{"compound": "HT-clinoenstatite MgSiO3(110) slab", "method": "r²SCAN", "surface energy σ [J m⁻²]": 1.05}
{"compound": "Y3Pd2In3(021) slab", "space_group": "Cmcm, #63", "method": "r²SCAN", "surface energy σ [J m⁻²]": 1.09}
{"compound": "CaZnAl3", "space_group": "I4mm, #107", "method": "r²SCAN", "elastic shear modulus [GPa]": 53, "elastic modulus (E) [GPa]": 126}
{"compound": "Fe3Zn", "space_group": "Fm-3m", "method": "r²SCAN", "elastic shear modulus [GPa]": 53, "elastic modulus (E) [GPa]": 143}
{"compound": "ScNiCu(112) slab", "space_group": "Imma, #74", "system": "without spin polarization", "method": "r²SCAN", "surface energy σ [J m⁻²]": 1.90}
{"compound": "Co(SCN)2", "space_group": "C2/m", "method": "r2SCAN+U+rVV10", "volume [Å³/atom]": 16.5, "observed": "volume 16.72 Å³/atom (300 K, diffraction)"}
{"compound": "YMgGa(11-21) slab", "space_group": "P-62m, #189", "method": "the study of adsorption in HSE06+D4 (starting from r2SCAN's structures)", "energy change on chlorine adsorption using the HSE06 hybrid functional with Grimme's D4 dispersion [eV]": -3.08}
{"compound": "Pt2Bi3", "space_group": "P63/mmc, #194", "method": "r²SCAN", "volume [Å³/atom]": 25.0}
{"compound": "brezinaite (Cr3S4)", "method": "r²SCAN", "volume [Å³/atom]": 16.7, "observed": "volume 15.71 Å³/atom (diffraction)"}
{"compound": "Eu2Te5", "space_group": "Cmcm, #63", "method": "r2SCAN+rVV10", "remark": "the magnetic order is undecided", "largest local moment [Bohr magnetons]": 6.67, "μ0M [T]": 0.34, "absolute spin polarisation at the Fermi level [%]": 33, "energy advantage of parallel spin alignment over the best alternative arrangement [meV per magnetic atom]": 0.0}
{"compound": "BiS2", "space_group": "C2/m, #12", "system": "Sn_S", "method": "r2SCAN+rVV10, against HSE06's band edges", "donor level below the CBM [eV]": 0.77, "acceptor level above the VBM [eV]": 1.10, "trap depth of the deepest defect level, relative to the nearest band edge [eV]": 0.77}
{"compound": "Sc4Se2S3(101) slab", "space_group": "C2/m, #12", "method": "r²SCAN", "surface energy σ [J m⁻²]": 0.58}
{"compound": "MgCdGe2As4", "space_group": "I-4, #82", "system": "Ni_i", "method": "the study of a defect (r2SCAN+rVV10, against HSE06's band edges)", "E_form (mid-gap Fermi level, growth conditions favoring the defect) [eV]": 1.92, "ΔEf of the interstitial (EF at mid-gap, μ of the pure element) [eV]": 1.15}
{"compound": "BaMnO4", "space_group": "Pnma, #62", "method": "r2SCAN+rVV10", "largest local moment [Bohr magnetons]": 0.80, "μ0M [T]": 0.13, "energy advantage of parallel spin alignment over the best alternative arrangement [meV per magnetic atom]": 4}
{"compound": "momoiite (Mn3V2Si3O12)", "method": "r2SCAN+U", "elastic shear modulus [GPa]": 63, "elastic modulus (E) [GPa]": 167}
{"compound": "LaMgSi2", "space_group": "I41/amd, #141", "method": "r²SCAN", "magnetization M [μ_B/atom]": 0.00}
{"compound": "Li4PtIn", "space_group": "P6/mmm, #191", "system": "V_Pt^{0}, Pt-rich", "method": "r²SCAN", "formation energy [eV]": 2.45}
{"compound": "BeCdGe2As4", "space_group": "I-4, #82", "system": "Br_i", "method": "the study of a defect (r2SCAN, against HSE06's band edges)", "E_form (mid-gap Fermi level, growth conditions favoring the defect) [eV]": 3.42, "ΔEf of the interstitial (EF at mid-gap, μ of the pure element) [eV]": 2.03}
{"compound": "Sc2BiS", "space_group": "R-3m", "method": "r2SCAN+rVV10", "bulk modulus [GPa]": 83}
{"compound": "TiCu4", "space_group": "Pnma, #62", "system": "without spin polarization", "method": "r²SCAN", "E_f [eV per atom]": -0.09, "observed": "TiCu4 (Pnma): formation enthalpy -27.65 kJ/mol (calorimetry)"}
{"compound": "BaICl", "space_group": "P4/nmm, #129", "method": "r2SCAN+rVV10", "density [g/cm³]": 4.73, "E_compound − E_competing phases [meV per atom]": 9, "cohesive energy [eV per atom]": 4.27, "observed": "BaICl (Pnma): density 4.6 g/cm³ (Eu-doped)"}
{"compound": "zincblende GaBi", "method": "r²SCAN", "elongation of the Wulff polyhedron": 1, "flatness of the crystal's equilibrium form": 1, "Wulff area ratio A_{hkl}/A_total for the dominant form [%]": 97, "average surface energy of the equilibrium crystal shape [J m⁻²]": 0.411, "E_form (5 nm NP) [eV per atom]": 0.083, "Wadell sphericity of the Wulff polyhedron": 0.91}
{"compound": "NbWS4", "space_group": "Pmmn, #59", "method": "rev-vdW-DF2", "magnetization M [μ_B/atom]": 0.00}
{"compound": "TbPdSb2", "space_group": "P4/nmm, #129", "system": "H_i", "method": "r²SCAN", "remark": "4f moments left out", "binding energy (BE) of one additional H atom [eV]": -0.64, "change in cell volume induced by one extra hydrogen atom [Å³]": 3.0, "net cell magnetic moment change ΔM for one added H atom [Bohr magnetons]": 0.00}